DFT results

Ba$_{3}$ZrTi$_{2}$O$_{9}$ in Pmm2, orthorhombic, uniaxially strained by +2% along [001], zero transverse strain
functional: HSE
theoretical minimum direct band gap: 4.121 eV

VNbC2 in P-6m2
functional: revPBE
DOS within ~0.2 eV of E$_{F}$: 0.546 states/eV per atom
average v$_{F}$: 3.923 10⁵ m/s

YTiO$_{3}$ in R-3c, rhombohedral
functional: vdW-DF2
DOS within ~0.2 eV of E$_{F}$: 0.351 states/eV per atom
near-E$_{F}$ spin polarization: 91.53 %
max. atomic spin moment m$_{s}$: 0.826 μB
measured: YTiO3 (Pnma): ordered moment = 0.753 μB (for Ti, the component along the 7.6 Å axis, at 2 K, by neutron diffraction, on a powder)

Li$_{2}$TaNbO$_{6}$ in R3, rhombohedral, ordered, space group R3, 40% unlike pairs
functional: GGA-PBE
remark: doubtful: it includes the strain energy of another functional's geometry
E − E(R3 order, 70% unlike pairs): 98.39 meV/atom

GaCrO$_{3}$ in R3c, rhombohedral
functional: GGA-PBE
harmonic mean of the directional hole effective masses: 2.999 m_e
max. atomic spin moment m$_{s}$: 2.429 μB

CdH$_{2}$O$_{2}$, two-dimensional structure
functional: GGA-PBEsol
remark: without LO-TO splitting
highest Γ-point phonon frequency: 3773 cm⁻¹

TlBiO$_{3}$ in Pbcm, orthorhombic
functional: GGA-PBEsol
lowest zone-center optical phonon frequency (negative if imaginary): -170.8 cm⁻¹

Pb$_{2}$ZrTiO$_{6}$ in I4/m, tetragonal, +2% biaxial strain parallel to (110)
functional: PET-OMat-S (machine-learned potential)
energy relative to the unstrained structure: 9.701 meV/atom
mean biaxial stress (tension positive): 5.529 GPa

zinc-blende InP in F-43m
functional: GW (G0W0 from PBE)
theoretical band gap: 1.28 eV
measured: band gap = 1.35 eV (cubic (-43m))

zinc blende GaP, -2% biaxial strain parallel to (110)
functional: LDA
remark: without LO-TO splitting
highest Γ-point phonon frequency: 385 cm⁻¹
measured: unstrained GaP (F-43m): highest zone-centre phonon = 366 cm⁻¹ (300 K, infrared reflectivity)

Cd4SeTe3 in P3m1, -1% biaxial strain in the (0001) plane
functional: GGA-PBE
V/N: 34.2 Å3/atom

WC-type TaAs, +3% biaxial strain parallel to (0001)
functional: LDA
V/N: 17.3 Å3/atom

GeSi$_{4}$C$_{5}$ in Cm, monoclinic, -1.5% axial strain in the [010] direction
functional: GGA-PBE
cell length a: 10.38 angstrom
b-axis lattice constant: 3.082 angstrom
lattice parameter c: 7.673 angstrom
density: 3.799 g cm⁻³
average nearest-neighbor distance: 1.895 angstrom
d$_{min}$(Si–first shell): 1.884 angstrom

Zn$_{2}$Sn$_{2}$C$_{3}$ in R3m, rhombohedral
functional: GGA-PBE
DOS within ~0.2 eV of E$_{F}$: 0.142 states/eV per atom

HP3-SiS$_{2}$, -1.5% biaxial strain parallel to (001)
functional: PBE+D3(BJ)
lowest zone-center optical phonon frequency (negative if imaginary): 134.5 cm⁻¹

Li$_{2}$SnBr$_{4}$Cl$_{2}$ in I4/mmm, tetragonal
functional: HSE
theoretical band gap: 2.60 eV